With r2SCAN, we obtain for orthorhombic As4Ba2Pd5 (space group Fmmm) a volume of 21.7 Å³ per atom.

Calculations on tetragonal AuFe5Pt4 (space group P4/mmm) with r2SCAN yield a unscreened plasma energy of free electrons of 6.41 eV, a least unscreened plasma energy over polarisations of 5.57 eV, a lowest plasmon of 23.21 eV, a sunlight absorbed by an opaque piece of 37 %, a daylight through a 10 nm film of 17 % and a width of hyperbolic range of 0.00 eV.

With r2SCAN+rVV10, we obtain for Y3Se (space group R-3m) a states at the Fermi level per eV per atom of its element (Y 4d) of 0.80 and a states at the Fermi level per eV per atom of its element (Se 4p) of 0.094.

With r2SCAN+U, we obtain for rhombohedral AlCr2InO6 (space group R3) an energy above hull of 54 meV/atom and a density of 5.60 g/cm³.

With r2SCAN, we obtain for orthorhombic CoIn2Y6 (space group Imm2) a formation energy of -0.35 eV per atom.

With r2SCAN, we obtain for tetragonal Al3Ga4La2Pd (space group P-4m2) a permittivity at 633 nm (ε1) of -10 and a permittivity at 633 nm (ε2) of 32.

Calculations on La6PdGa2 (space group P-62m) with r2SCAN yield an electrons per atom (filled shells, La 5d) of 2.2, a band centre from the Fermi level (filled shells, La 5d) of -1.32 eV, an electrons per atom (filled shells, La 4f) of 0.1, a band centre from the Fermi level (filled shells, La 4f) of -1.03 eV, an electrons per atom (filled shells, Pd 4d) of 9.2 and a band centre from the Fermi level (filled shells, Pd 4d) of -3.39 eV.

With r2SCAN, we obtain for trigonal CCrV (space group P3m1) a formation energy of -0.25 eV per atom.

Calculations on tetragonal AuCa5Pd2 (space group I4/mcm) with r2SCAN yield a mean Bader basin volume (Ca) of 16.6 Å³, a mean Bader basin volume (Pd) of 36.9 Å³ and a mean Bader basin volume (Au) of 54.0 Å³.

With r2SCAN+rVV10, we obtain for tetragonal IrLa5Se4 (space group I4/mmm) a mean interband ε2 from 800 to 2500 nm of 18.

Calculations on rhombohedral H6Na4Os (space group R-3c) with r2SCAN yield a formation energy of -0.33 eV per atom.

Calculations on monoclinic Cu2Ga2Zn7 (space group C2/m) with r2SCAN yield an electrons per atom (filled shells, Ga 4p) of 3.2 and a band centre from the Fermi level (filled shells, Ga 4p) of -4.30 eV.

Calculations on trigonal LaRhSr (space group P3m1) with r2SCAN+rVV10 yield an absorption of a small sphere in water (400 to 700 nm) of 20 μm²/μm³ and an absorption of a small sphere in water (700 to 1350 nm) of 7.5 μm²/μm³.

Experimentally, O4SrTe (Pbcn) has a volume of 15.40 Å³/atom (295 K, diffraction). Calculations on tetragonal O4SrTe (space group I41/a) with r2SCAN yield a volume of 14.9 Å³ per atom.

With r2SCAN, we obtain for Li2O4W-IV a gap slope with pressure of 27.4 meV/GPa, a calculated gap slope with log volume of -2.16 eV, a calculated least direct gap slope with log volume of -2.38 eV and a hydrostatic bulk modulus of 78.8 GPa.

Calculations on monoclinic As2O7Pd2 (space group C2/m) with r2SCAN yield an electron mass (along b) of 0.70 m_e, an electron mass (at 24° from [101]) of 1.1 m_e and an electron mass (at 14° from [10−1]) of 19 m_e.